Ba4Ir3O10 (Cmce): theory against experiment

Volume
- measured: 14.98 Å³/atom (diffraction)
- calculated, r2SCAN: 14.94 Å³/atom